| formula | space group | measured | method | volume [Å³ per atom] |
|---|---|---|---|---|
| CuGa2AsTe2 | I-4m2, No. 119 | - | r²SCAN+rVV10 | 25 |
| Mg15Hf48InN16 | Fmm2, No. 42 | - | r²SCAN | 18 |
| Sn2NbAsP6O24 | R3 | - | r²SCANh | 13 |
| ZrTi2N2 | R-3m, No. 166 | - | r²SCAN | 12 |
| LaYBi | I4/mmm, No. 139 | - | r²SCAN | 33 |
| Ag2SnTe2S | Cmc2_1, No. 36 | - | r²SCAN+rVV10 | 30 |
| Y4CuTe | Pnma, No. 62 | - | r²SCAN+rVV10 | 26 |
| sodium dichromate | P-1, No. 2 | volume 14.51 Å³/atom (diffraction) | r²SCAN | 14 |
| Ca2Pd4Al3 | Cmce, No. 64 | - | r²SCAN | 18 |
| NaMg4Pd5 | P4/mmm, No. 123 | - | GGA-PBEsol | 16 |
| LaMo2SbO9 | C2/c, No. 15 | - | r²SCAN | 17 |
| SrPd2Zn2 | I4/mmm, No. 139 | - | r²SCAN+rVV10 | 19 |